Computed values

* B2 RuAl (Pm-3m), +2% uniaxial strain along [111], other dimensions held: PBE calculated band gap 0.0 eV [experiment: unstrained RuAl (Pm-3m): band gap = 0 eV (metallic, no gap)]
* Fe1 Ir2 Nb1 O8 (Imm2): PBEsol calculated band gap 0.0 eV